Relaxed structures from a DFT study of interstitial Co in Bi2Te3 (R-3m)

They can include metastable forms and reference structures, such as a clean host or a free molecule. Learned potentials proposed many of the starting structures, and made any amorphous part.

A periodic cell (Bi38CoTe57, charge +2, atomic moments summing to 2.7 μB), relaxed in r2SCAN+rVV10:
96
Lattice="-4.3949 10.1496 -10.4599 -15.3822 3.8061 0 -4.3949 12.687 10.4599" pbc="T T T"
Bi -17.602 12.68 -8.433
Bi -13.2 12.651 -8.426
Bi -8.798 12.701 -8.376
Te -4.378 7.592 -6.709
Te -15.392 11.408 -6.732
Te -10.991 11.416 -6.705
Te -6.572 11.424 -6.714
Te -17.569 15.224 -6.745
Te -13.188 15.193 -6.731
Te -8.808 15.252 -6.732
Te -6.591 6.345 -3.754
Te -13.206 10.168 -3.752
Te -8.794 10.158 -3.754
Te -4.386 10.156 -3.751
Te -17.587 17.773 -3.75
Te -11.01 6.333 -3.746
Te -17.573 10.154 -3.727
Te -15.408 13.997 -3.73
Te -10.993 14 -3.739
Te -6.592 13.985 -3.75
Te -8.765 17.763 -3.733
Te -13.174 17.905 -3.7
Bi -8.785 5.058 -2.084
Bi -10.998 8.882 -2.079
Bi -6.586 8.879 -2.074
Bi -13.198 12.72 -2.076
Bi -8.788 12.704 -2.071
Bi -19.779 16.504 -2.073
Bi -13.184 5.083 -2.009
Bi -4.382 5.109 -2.033
Bi -15.362 8.886 -2.026
Bi -17.591 12.686 -2.038
Bi -15.416 16.527 -2.032
Bi -10.911 16.513 -2.008
Bi -6.577 16.494 -2.021
Bi -17.572 20.278 -2.021
Bi -8.754 20.272 -2.012
Bi -13.152 20.313 -1.764
Te -8.795 7.57 -0.062
Te -11.021 11.434 -0.058
Te -10.98 3.826 0.021
Te -6.594 3.806 0.001
Te -2.207 3.783 -0.019
Te -13.169 7.621 0.004
Te -4.409 7.627 -0.001
Te -15.364 11.41 0.006
Te -6.578 11.434 -0.044
Te -17.592 15.236 -0.007
Te -13.178 15.229 0.005
Te -8.8 15.218 -0.007
Te -19.768 19.018 0.006
Te -15.399 19.013 0.044
Te -21.991 22.841 -0.008
Te -17.563 22.821 0
Te -8.807 22.827 -0.003
Te -10.953 19.009 0.058
Te -13.181 22.875 0.06
Bi -8.825 10.13 1.765
Bi -15.384 6.334 2.011
Bi -10.98 6.299 2.014
Bi -6.653 6.306 2.015
Bi -17.607 10.153 2.011
Bi -13.22 10.174 2.013
Bi -4.407 10.168 2.019
Bi -11.066 13.936 2.007
Bi -6.561 13.921 2.031
Bi -15.4 13.956 2.021
Bi -19.766 21.566 2.037
Bi -17.581 17.749 2.072
Bi -13.189 17.742 2.073
Bi -8.776 17.727 2.076
Bi -15.388 21.568 2.075
Bi -10.979 21.564 2.078
Te -15.385 8.882 3.701
Te -10.886 8.935 3.719
Te -6.714 8.927 3.701
Te -8.804 12.54 3.696
Te -17.598 12.681 3.708
Te -13.211 12.684 3.731
Te -10.979 16.449 3.74
Te -19.773 16.478 3.749
Te -6.566 16.452 3.73
Te -17.589 20.291 3.75
Te -15.387 16.464 3.753
Te -13.182 20.286 3.756
Co -8.789 10.149 5.233
Te -15.369 11.425 6.748
Te -6.696 11.36 6.743
Te -13.168 15.195 6.731
Te -8.79 15.257 6.729
Te -19.787 19.031 6.746
Te -10.868 11.37 6.76
Te -17.576 15.223 6.76
Bi -15.355 13.951 8.449
Bi -10.928 13.993 8.445
Bi -6.602 13.999 8.445

A periodic cell (Bi38CoTe57, charge -1), relaxed in r2SCAN+rVV10:
96
Lattice="-4.3949 10.1496 -10.4599 -15.3822 3.8061 0 -4.3949 12.687 10.4599" pbc="T T T"
Te -4.406 10.159 -10.43
Bi -17.594 12.688 -8.408
Bi -13.202 12.708 -8.377
Bi -8.818 12.707 -8.386
Te -4.394 7.61 -6.7
Te -15.398 11.406 -6.702
Te -6.594 11.428 -6.707
Te -11 11.466 -6.675
Te -17.583 15.243 -6.716
Te -13.209 15.274 -6.704
Te -8.792 15.26 -6.697
Te -15.398 13.882 -3.789
Te -10.986 6.355 -3.697
Te -6.599 6.357 -3.696
Te -17.608 10.143 -3.709
Te -13.196 10.153 -3.708
Te -8.801 10.19 -3.704
Te -4.397 10.198 -3.717
Te -11.021 14.014 -3.718
Te -6.591 14 -3.71
Te -8.842 17.794 -3.708
Te -17.472 17.869 -3.702
Te -13.328 17.881 -3.736
Co -15.301 19.098 -2.359
Bi -17.559 12.709 -2.055
Bi -13.172 5.096 -1.988
Bi -8.778 5.076 -1.998
Bi -4.4 5.079 -1.992
Bi -15.389 8.902 -2
Bi -10.978 8.904 -2.008
Bi -6.58 8.917 -2.015
Bi -13.213 12.71 -2.047
Bi -8.796 12.744 -2.011
Bi -6.6 16.547 -2.029
Bi -19.727 16.556 -2.029
Bi -11.067 16.558 -2.042
Bi -8.808 20.344 -2.035
Bi -15.38 16.486 -1.932
Bi -17.607 20.354 -1.912
Bi -13.11 20.372 -1.888
Te -10.993 3.814 0.032
Te -6.608 3.78 0.022
Te -2.209 3.814 0.026
Te -13.197 7.633 0.013
Te -8.787 7.617 0.003
Te -4.415 7.616 0.008
Te -15.406 11.445 0.003
Te -10.991 11.434 0.006
Te -6.597 11.455 -0.021
Te -17.638 15.215 0.034
Te -13.175 15.22 0.048
Te -8.843 15.258 0.011
Te -19.83 19.02 0.044
Te -21.993 22.853 0.033
Te -10.965 19.017 0.068
Te -17.581 22.886 0.073
Te -13.194 22.891 0.075
Te -15.412 19.037 0.16
Bi -11.007 6.349 2.031
Bi -6.609 6.341 2.034
Bi -15.404 6.354 2.044
Bi -17.616 10.159 2.037
Bi -13.214 10.168 2.021
Bi -8.806 10.16 2.031
Bi -4.442 10.159 2.037
Bi -15.416 13.957 2.049
Bi -6.644 13.957 2.032
Bi -11.001 13.95 2.053
Bi -17.649 17.735 2.052
Bi -13.187 17.74 2.061
Bi -8.803 17.742 2.074
Bi -19.805 21.567 2.053
Bi -15.404 21.592 2.074
Bi -11.006 21.561 2.071
Te -15.392 8.895 3.733
Te -11.005 8.902 3.708
Te -6.627 8.853 3.746
Te -17.618 12.701 3.733
Te -13.207 12.68 3.741
Te -15.402 16.489 3.741
Te -17.59 20.286 3.742
Te -8.817 12.658 3.765
Te -19.849 16.476 3.759
Te -10.972 16.46 3.776
Te -6.582 16.469 3.764
Te -13.192 20.288 3.761
Te -10.992 11.312 6.744
Te -15.475 11.483 6.702
Te -6.539 11.481 6.672
Te -13.182 15.215 6.766
Te -8.808 15.218 6.763
Te -17.579 15.26 6.767
Te -19.771 19.057 6.767
Bi -10.983 13.905 8.444
Bi -15.391 13.951 8.444
Bi -6.578 13.953 8.426

A periodic cell (Bi38CoTe57, charge +1, atomic moments summing to 2 μB), relaxed in r2SCAN+rVV10:
96
Lattice="-4.3949 10.1496 -10.4599 -15.3822 3.8061 0 -4.3949 12.687 10.4599" pbc="T T T"
Bi -17.592 12.688 -8.421
Bi -13.193 12.667 -8.416
Bi -8.791 12.69 -8.389
Te -4.392 7.606 -6.69
Te -15.394 11.417 -6.7
Te -10.992 11.42 -6.685
Te -6.583 11.424 -6.688
Te -17.575 15.228 -6.703
Te -13.187 15.207 -6.687
Te -8.803 15.237 -6.698
Te -10.994 6.338 -3.768
Te -6.588 6.34 -3.77
Te -17.567 10.148 -3.754
Te -8.787 10.148 -3.772
Te -4.383 10.139 -3.766
Te -13.191 10.153 -3.766
Te -15.388 13.968 -3.756
Te -10.984 13.971 -3.767
Te -6.587 13.959 -3.771
Te -17.581 17.76 -3.775
Te -13.177 17.84 -3.784
Te -8.771 17.754 -3.769
Bi -8.789 5.07 -2.064
Bi -10.993 8.879 -2.065
Bi -6.59 8.875 -2.061
Bi -13.185 12.703 -2.059
Bi -8.79 12.694 -2.062
Bi -19.78 16.491 -2.06
Bi -15.399 16.52 -2.054
Bi -13.19 5.076 -2.032
Bi -4.387 5.094 -2.038
Bi -15.37 8.877 -2.034
Bi -17.583 12.684 -2.038
Bi -10.945 16.509 -2.036
Bi -6.584 16.488 -2.037
Bi -17.567 20.281 -2.04
Bi -8.78 20.277 -2.04
Bi -13.17 20.304 -1.926
Te -10.986 3.821 0.018
Te -6.593 3.806 0.004
Te -2.202 3.787 -0.012
Te -13.172 7.616 0.01
Te -8.79 7.599 -0.017
Te -4.399 7.62 0.006
Te -15.362 11.409 0.017
Te -10.994 11.421 -0.016
Te -6.59 11.425 -0.019
Te -17.58 15.232 0.001
Te -13.175 15.223 0.01
Te -8.8 15.225 -0.011
Te -19.776 19.023 0.002
Te -15.387 19.022 0.022
Te -10.977 19.023 0.019
Te -21.991 22.842 -0.013
Te -17.572 22.829 -0.005
Te -13.184 22.851 0.022
Bi -8.804 10.143 1.939
Bi -15.377 6.342 2.036
Bi -10.969 6.321 2.043
Bi -6.628 6.324 2.043
Bi -17.591 10.156 2.041
Bi -13.193 10.17 2.044
Bi -4.406 10.17 2.041
Bi -11.028 13.938 2.035
Bi -15.39 13.96 2.039
Bi -19.772 21.569 2.043
Bi -6.575 13.93 2.052
Bi -8.787 17.744 2.064
Bi -17.576 17.763 2.064
Bi -13.184 17.753 2.065
Bi -15.384 21.571 2.064
Bi -10.983 21.568 2.068
Te -15.382 8.886 3.754
Te -10.926 8.916 3.793
Te -6.649 8.909 3.784
Te -8.795 12.616 3.789
Te -17.595 12.691 3.753
Te -13.202 12.694 3.769
Te -19.777 16.496 3.776
Te -15.386 16.489 3.773
Te -10.988 16.474 3.768
Te -6.587 16.479 3.76
Te -17.589 20.307 3.77
Te -13.189 20.298 3.775
Co -8.779 10.148 5.214
Te -15.366 11.414 6.709
Te -10.924 11.388 6.682
Te -6.656 11.379 6.675
Te -17.58 15.219 6.711
Te -13.172 15.21 6.702
Te -8.786 15.243 6.691
Te -19.782 19.025 6.707
Bi -15.37 13.948 8.422
Bi -10.951 13.974 8.419
Bi -6.611 13.977 8.42
Te -4.407 12.682 10.455

A periodic cell (Bi38CoTe57, atomic moments summing to 1.1 μB), relaxed in r2SCAN+rVV10 with forces of up to 0.11 eV/Å left:
96
Lattice="-4.3949 10.1496 -10.4599 -15.3822 3.8061 0 -4.3949 12.687 10.4599" pbc="T T T"
Bi -17.599 12.688 -8.422
Bi -13.204 12.668 -8.402
Bi -8.789 12.653 -8.418
Te -4.408 7.615 -6.697
Te -15.398 11.418 -6.687
Te -10.99 11.408 -6.692
Te -6.593 11.403 -6.695
Te -17.582 15.216 -6.693
Te -13.181 15.204 -6.707
Te -8.812 15.194 -6.706
Te -10.981 6.34 -3.752
Te -6.592 6.355 -3.741
Te -17.574 10.147 -3.74
Te -13.175 10.141 -3.742
Te -8.781 10.146 -3.745
Te -4.389 10.138 -3.743
Te -15.37 13.926 -3.723
Te -10.993 13.931 -3.741
Te -6.592 13.936 -3.748
Te -17.584 17.73 -3.734
Te -13.233 17.693 -3.721
Te -8.774 17.722 -3.746
Bi -13.184 20.262 -2.079
Bi -13.18 5.078 -2.025
Bi -8.785 5.099 -2.019
Bi -4.396 5.126 -1.993
Bi -15.367 8.891 -2.01
Bi -10.975 8.875 -2.036
Bi -6.583 8.886 -2.015
Bi -13.149 12.645 -1.983
Bi -17.561 12.672 -2.032
Bi -8.786 12.678 -2.018
Bi -15.457 16.428 -1.974
Bi -19.792 16.467 -2.014
Bi -11.004 16.479 -2.036
Bi -6.58 16.473 -2.035
Bi -17.587 20.289 -2.044
Bi -8.74 20.266 -2.034
Te -10.99 3.801 0.007
Te -6.597 3.804 0.018
Te -2.201 3.79 -0.004
Te -13.182 7.606 0.01
Te -8.789 7.611 0.013
Te -4.399 7.609 0.017
Te -15.388 11.412 0.037
Te -10.959 11.389 0.032
Te -6.597 11.42 0.031
Te -17.619 15.189 0.04
Te -8.795 15.218 0.021
Te -19.77 19.024 0.02
Te -15.392 19.005 0.03
Te -11.001 19.022 -0.003
Te -21.975 22.83 -0.004
Te -17.573 22.826 -0.001
Te -13.182 22.822 -0.017
Te -8.797 22.824 -0.008
Te -13.179 15.191 0.057
Bi -15.382 6.331 2.048
Bi -6.59 6.297 1.972
Bi -11.039 13.93 2.009
Bi -6.613 14.014 2.028
Bi -17.541 17.756 1.974
Bi -8.809 17.767 2.044
Bi -15.379 21.57 2.047
Bi -10.998 21.557 2.038
Bi -10.979 6.346 2.066
Bi -13.177 10.139 2.068
Bi -17.607 10.167 2.086
Bi -15.448 13.935 2.089
Bi -13.176 17.749 2.075
Bi -19.764 21.572 2.053
Bi -8.69 10.138 2.212
Bi -4.57 10.189 2.247
Te -17.574 20.284 3.745
Te -15.387 8.867 3.769
Te -10.988 8.871 3.81
Te -17.619 12.673 3.829
Te -13.197 12.68 3.773
Te -15.396 16.497 3.772
Te -10.985 16.472 3.765
Te -6.602 16.525 3.764
Te -13.187 20.301 3.773
Te -8.71 12.73 3.859
Te -19.852 16.58 3.874
Te -6.647 8.654 4.068
Co -6.55 11.15 4.063
Te -15.377 11.4 6.706
Te -10.991 11.402 6.693
Te -6.573 11.386 6.675
Te -17.569 15.219 6.704
Te -13.176 15.225 6.703
Te -8.789 15.246 6.705
Te -19.767 19.058 6.713
Bi -10.969 13.949 8.396
Bi -15.355 13.958 8.422
Bi -6.597 14.014 8.412

A periodic cell (Bi38CoTe57, charge +2, atomic moments summing to 2.8 μB), relaxed in r2SCAN+rVV10:
96
Lattice="-4.3949 10.1496 -10.4599 -15.3822 3.8061 0 -4.3949 12.687 10.4599" pbc="T T T"
Bi -6.578 8.884 -8.367
Bi -17.593 12.685 -8.42
Bi -13.194 12.659 -8.411
Bi -8.79 12.705 -8.364
Te -4.382 7.6 -6.678
Te -15.394 11.417 -6.696
Te -10.993 11.426 -6.67
Te -6.576 11.436 -6.679
Te -17.571 15.232 -6.711
Te -13.193 15.205 -6.692
Te -8.812 15.257 -6.699
Te -11.005 6.325 -3.779
Te -6.588 6.332 -3.788
Te -17.567 10.148 -3.76
Te -8.791 10.15 -3.793
Te -4.385 10.139 -3.785
Te -13.2 10.158 -3.781
Te -15.401 13.984 -3.766
Te -10.99 13.987 -3.776
Te -6.589 13.968 -3.791
Te -17.58 17.769 -3.787
Te -8.767 17.757 -3.766
Te -13.177 17.882 -3.737
Bi -8.792 5.054 -2.095
Bi -11.003 8.876 -2.092
Bi -6.598 8.87 -2.088
Bi -17.6 12.684 -2.051
Bi -13.203 12.716 -2.088
Bi -8.795 12.696 -2.088
Bi -19.785 16.495 -2.093
Bi -15.424 16.525 -2.053
Bi -13.194 5.071 -2.026
Bi -4.388 5.099 -2.047
Bi -15.37 8.879 -2.037
Bi -10.916 16.504 -2.018
Bi -6.582 16.484 -2.04
Bi -17.579 20.27 -2.027
Bi -8.757 20.264 -2.02
Bi -13.162 20.304 -1.785
Te -8.792 7.579 -0.053
Te -11.012 11.432 -0.052
Te -10.983 3.819 0.019
Te -6.594 3.805 0.002
Te -2.206 3.788 -0.016
Te -13.17 7.618 0.002
Te -4.405 7.624 -0.003
Te -15.366 11.413 0.01
Te -6.576 11.436 -0.049
Te -17.586 15.236 -0.005
Te -13.181 15.227 0.012
Te -8.798 15.221 -0.015
Te -19.774 19.018 0.004
Te -15.401 19.011 0.048
Te -21.99 22.839 -0.012
Te -17.569 22.824 0.002
Te -8.806 22.829 0
Te -10.962 19.012 0.051
Te -13.184 22.868 0.052
Bi -8.814 10.143 1.786
Bi -15.376 6.345 2.027
Bi -10.971 6.297 2.023
Bi -6.646 6.31 2.029
Bi -17.6 10.169 2.034
Bi -13.219 10.184 2.021
Bi -4.4 10.177 2.026
Bi -11.061 13.943 2.014
Bi -15.395 13.965 2.038
Bi -6.554 13.923 2.053
Bi -8.771 17.73 2.088
Bi -17.575 17.758 2.092
Bi -13.181 17.753 2.087
Bi -19.757 21.569 2.053
Bi -15.38 21.576 2.088
Te -15.385 8.894 3.743
Te -10.889 8.942 3.738
Te -6.694 8.931 3.735
Te -8.802 12.566 3.736
Te -17.605 12.695 3.748
Te -13.21 12.692 3.764
Te -19.779 16.485 3.786
Te -15.387 16.479 3.789
Te -10.985 16.457 3.772
Te -6.574 16.464 3.767
Te -17.591 20.305 3.787
Te -13.186 20.298 3.793
Co -8.79 10.149 5.232
Te -15.359 11.409 6.709
Te -10.887 11.367 6.729
Te -6.693 11.356 6.72
Te -17.581 15.21 6.718
Te -13.163 15.189 6.698
Te -8.784 15.243 6.692
Te -19.786 19.021 6.711
Bi -15.363 13.936 8.425
Bi -10.935 13.988 8.431
Bi -6.61 14 8.435

A periodic cell (Bi38CoTe57, charge -1), relaxed in r2SCAN+rVV10 with forces of up to 0.14 eV/Å left:
96
Lattice="-4.3949 10.1496 -10.4599 -15.3822 3.8061 0 -4.3949 12.687 10.4599" pbc="T T T"
Te -4.405 10.16 -10.43
Bi -17.59 12.693 -8.394
Bi -13.194 12.708 -8.366
Bi -8.811 12.713 -8.368
Te -4.402 7.622 -6.663
Te -15.402 11.415 -6.665
Te -6.598 11.44 -6.665
Te -17.587 15.251 -6.678
Te -13.213 15.273 -6.665
Te -8.797 15.274 -6.665
Te -11.001 11.474 -6.637
Te -4.391 10.19 -3.757
Te -15.398 13.884 -3.829
Te -10.984 6.345 -3.732
Te -6.598 6.344 -3.735
Te -17.604 10.13 -3.741
Te -13.189 10.145 -3.746
Te -8.795 10.176 -3.743
Te -11.016 14.007 -3.749
Te -6.587 13.99 -3.748
Te -8.848 17.79 -3.745
Te -17.468 17.857 -3.747
Te -13.321 17.858 -3.749
Co -15.314 19.087 -2.36
Bi -17.565 12.702 -2.075
Bi -13.223 12.706 -2.069
Bi -6.612 16.545 -2.056
Bi -8.812 20.341 -2.052
Bi -13.18 5.089 -2.004
Bi -8.787 5.067 -2.015
Bi -4.41 5.068 -2.009
Bi -15.392 8.891 -2.015
Bi -10.984 8.9 -2.023
Bi -6.585 8.91 -2.032
Bi -8.8 12.734 -2.027
Bi -11.069 16.55 -2.043
Bi -19.734 16.552 -2.043
Bi -15.385 16.48 -1.944
Bi -17.612 20.342 -1.935
Bi -13.12 20.361 -1.89
Te -10.995 3.813 0.029
Te -6.608 3.782 0.024
Te -2.209 3.816 0.027
Te -13.197 7.632 0.014
Te -8.787 7.615 0.001
Te -4.413 7.613 0.008
Te -15.404 11.445 0.002
Te -10.996 11.439 0.004
Te -6.595 11.454 -0.023
Te -17.634 15.219 0.038
Te -8.835 15.253 0.017
Te -19.833 19.022 0.045
Te -21.989 22.849 0.032
Te -13.178 15.222 0.052
Te -10.962 19.019 0.072
Te -17.582 22.88 0.068
Te -13.198 22.894 0.076
Te -15.4 19.043 0.161
Bi -10.997 6.349 2.048
Bi -13.206 10.176 2.041
Bi -8.803 10.171 2.038
Bi -15.396 6.359 2.062
Bi -6.606 6.353 2.052
Bi -17.603 10.164 2.052
Bi -4.431 10.159 2.055
Bi -15.409 13.967 2.071
Bi -10.994 13.962 2.069
Bi -6.635 13.961 2.056
Bi -13.178 17.749 2.077
Bi -17.639 17.752 2.064
Bi -8.796 17.751 2.088
Bi -19.799 21.577 2.068
Bi -15.398 21.602 2.086
Bi -11 21.573 2.087
Te -11.004 8.912 3.74
Te -15.391 8.904 3.774
Te -6.636 8.874 3.776
Te -17.622 12.711 3.775
Te -13.214 12.694 3.783
Te -8.822 12.664 3.799
Te -19.837 16.487 3.786
Te -15.407 16.504 3.779
Te -10.971 16.474 3.815
Te -6.586 16.482 3.801
Te -17.593 20.302 3.783
Te -13.196 20.305 3.795
Te -6.538 11.464 6.643
Te -10.998 11.299 6.716
Te -15.478 11.474 6.651
Te -17.58 15.25 6.723
Te -13.182 15.2 6.725
Te -8.803 15.202 6.724
Te -19.77 19.043 6.724
Bi -15.403 13.938 8.417
Bi -10.992 13.899 8.429
Bi -6.584 13.945 8.406

A periodic cell (Bi20CoTe30, charge +1, atomic moments summing to 1.9 μB), relaxed in r2SCAN+rVV10 with forces of up to 0.22 eV/Å left:
51
Lattice="-10.9873 3.8061 0 -2.1975 6.3435 -10.4599 -2.1975 -8.8809 -10.4599" pbc="T T T"
Bi -13.289 0.005 -18.948
Bi -8.892 0.026 -18.819
Te -6.703 -1.304 -17.094
Te -8.835 2.492 -17.052
Te -11.188 -1.246 -17.043
Te -13.255 2.514 -17.037
Co -13.508 0.072 -16.119
Te -4.328 -2.559 -14.273
Te -13.237 -2.394 -14.255
Te -8.834 5.118 -14.264
Te -8.814 -2.458 -14.235
Te -11.013 1.306 -14.187
Te -6.618 1.316 -14.224
Te -13.208 5.159 -14.248
Bi -11.025 -3.767 -12.515
Bi -6.647 -3.798 -12.503
Bi -8.796 0.011 -12.455
Bi -4.402 0.078 -12.5
Bi -11.04 3.857 -12.495
Bi -6.65 3.853 -12.49
Bi -13.256 7.679 -12.519
Bi -13.204 0.029 -12.372
Te -2.296 -8.825 -10.474
Te -8.857 -5.038 -10.489
Te -4.451 2.529 -10.479
Te -11.07 6.367 -10.462
Te -6.685 6.387 -10.463
Te -4.475 -5.07 -10.389
Te -11.014 -1.282 -10.39
Te -6.628 -1.271 -10.417
Te -2.241 -1.239 -10.4
Te -8.856 2.587 -10.405
Bi -2.287 -6.355 -8.37
Bi -8.779 -2.54 -8.358
Bi -2.24 1.235 -8.404
Bi -6.643 1.275 -8.386
Bi -8.904 5.053 -8.398
Bi -4.512 5.133 -8.425
Bi -4.434 -2.536 -8.338
Bi -11.033 1.239 -8.348
Te -6.693 3.81 -6.661
Te -2.272 -3.854 -6.606
Te -8.836 -0.038 -6.613
Te -4.465 -0.006 -6.626
Te -11.074 3.779 -6.624
Te -2.357 3.792 -6.639
Te -2.256 -1.183 -3.801
Te -8.848 2.629 -3.812
Te -4.484 2.612 -3.813
Bi -6.678 1.295 -2.088
Bi -2.3 1.331 -2.072

A periodic cell (Bi38CoTe57, charge +1, atomic moments summing to 2 μB), relaxed in r2SCAN+rVV10:
96
Lattice="-4.3949 10.1496 -10.4599 -15.3822 3.8061 0 -4.3949 12.687 10.4599" pbc="T T T"
Bi -8.882 12.659 -8.45
Bi -17.607 12.718 -8.439
Bi -13.236 12.685 -8.428
Te -4.451 7.619 -6.679
Te -15.424 11.41 -6.733
Te -11.019 11.423 -6.717
Te -6.606 11.402 -6.704
Te -17.573 15.232 -6.711
Te -13.203 15.219 -6.721
Te -8.804 15.197 -6.731
Co -6.689 8.905 -5.524
Te -4.482 10.116 -3.765
Te -11.004 6.328 -3.738
Te -6.588 6.418 -3.717
Te -17.566 10.141 -3.716
Te -13.169 10.147 -3.716
Te -8.7 10.124 -3.749
Te -15.369 13.964 -3.713
Te -10.978 13.959 -3.726
Te -6.584 14.013 -3.725
Te -17.57 17.785 -3.704
Te -13.196 17.77 -3.727
Te -8.787 17.777 -3.728
Bi -8.784 5.11 -2.058
Bi -10.939 8.862 -2.058
Bi -13.192 5.072 -2.013
Bi -4.33 5.096 -1.989
Bi -15.362 8.877 -2.005
Bi -17.556 12.69 -2.044
Bi -13.142 12.668 -2.029
Bi -8.726 12.737 -2.036
Bi -19.768 16.518 -2.034
Bi -15.363 16.503 -2.008
Bi -10.972 16.508 -2.039
Bi -6.567 16.538 -1.998
Bi -17.551 20.314 -1.996
Bi -13.186 20.305 -2.038
Bi -8.787 20.299 -2.043
Bi -6.557 8.895 -1.909
Te -0.012 0.004 0.002
Te -11.015 3.813 0.03
Te -6.608 3.806 0.024
Te -2.204 3.804 -0.007
Te -13.185 7.6 -0.002
Te -8.799 7.597 0.011
Te -4.39 7.61 0.019
Te -15.412 11.423 -0.029
Te -10.979 11.393 -0.011
Te -6.594 11.433 0.01
Te -17.598 15.217 -0.015
Te -13.185 15.234 0.021
Te -8.801 15.22 -0.001
Te -19.793 19.014 -0.011
Te -15.377 19.035 0.021
Te -11.004 19.019 -0.005
Te -17.57 22.829 0.041
Te -13.21 22.837 0.002
Te -22.003 22.858 0.022
Bi -15.353 6.309 2.019
Bi -10.996 6.348 2.046
Bi -6.611 6.332 2.044
Bi -17.595 10.111 2.049
Bi -13.203 10.149 2.002
Bi -8.802 10.136 2.036
Bi -4.412 10.145 2.048
Bi -15.43 13.938 2.018
Bi -11.015 13.902 2.011
Bi -13.185 17.706 2.014
Bi -8.879 17.742 2.045
Bi -17.6 17.755 2.023
Bi -19.833 21.569 2.027
Bi -11.035 21.569 2
Bi -6.621 13.954 2.055
Bi -15.42 21.579 2.053
Te -15.378 8.854 3.71
Te -11.008 8.887 3.72
Te -6.598 8.872 3.737
Te -17.59 12.665 3.731
Te -13.207 12.664 3.707
Te -8.802 12.662 3.732
Te -11.009 16.435 3.734
Te -19.782 16.49 3.732
Te -15.395 16.472 3.712
Te -6.626 16.489 3.726
Te -17.61 20.29 3.72
Te -13.17 20.288 3.804
Te -10.997 11.442 6.745
Te -6.608 11.427 6.732
Te -13.206 15.24 6.75
Te -19.776 19.034 6.739
Te -15.376 11.44 6.763
Te -17.574 15.224 6.75
Te -8.8 15.254 6.753
Bi -10.983 13.981 8.438
Bi -6.588 13.968 8.421
Bi -15.381 13.965 8.464

A periodic cell (Bi20CoTe30, charge -1), relaxed in r2SCAN+rVV10 with forces of up to 0.11 eV/Å left:
51
Lattice="-10.9873 3.8061 0 -2.1975 6.3435 -10.4599 -2.1975 -8.8809 -10.4599" pbc="T T T"
Bi -13.221 -0.055 -18.89
Bi -8.833 -0.056 -18.915
Te -11.03 -1.358 -17.159
Te -6.637 -1.348 -17.188
Te -13.234 2.465 -17.17
Te -13.203 -2.523 -14.309
Te -8.782 -2.515 -14.321
Te -4.402 -2.532 -14.315
Te -11.006 1.292 -14.322
Te -6.581 1.278 -14.309
Te -13.221 5.067 -14.292
Te -8.785 5.069 -14.316
Bi -11.014 -3.807 -12.597
Bi -4.421 -0.057 -12.55
Bi -13.208 -0.011 -12.563
Bi -8.818 0.002 -12.576
Bi -6.622 -3.767 -12.515
Bi -11.02 3.783 -12.541
Bi -6.58 3.76 -12.543
Bi -13.234 7.555 -12.516
Te -11.009 -1.321 -10.558
Te -8.824 -5.083 -10.491
Te -4.424 -5.098 -10.499
Te -6.631 -1.284 -10.508
Te -13.189 2.482 -10.502
Te -8.833 2.502 -10.535
Te -4.417 2.489 -10.495
Te -11.009 6.29 -10.495
Te -6.648 6.318 -10.532
Te -2.218 6.302 -10.489
Bi -8.821 -2.598 -8.508
Bi -2.253 1.202 -8.474
Bi -4.432 5.051 -8.506
Bi -2.215 -6.355 -8.448
Bi -4.416 -2.543 -8.413
Bi -8.807 4.96 -8.384
Bi -10.868 1.256 -8.318
Bi -6.818 1.31 -8.241
Te -6.664 -3.882 -6.732
Te -2.224 -3.879 -6.684
Te -4.469 -0.06 -6.662
Te -2.281 3.717 -6.748
Te -10.939 3.698 -6.572
Co -8.746 2.31 -6.512
Te -6.665 3.785 -6.517
Te -8.856 -0.18 -6.407
Te -8.837 2.492 -3.955
Te -2.186 -1.268 -3.839
Te -4.398 2.546 -3.838
Bi -6.618 1.224 -2.168
Bi -2.236 1.249 -2.095
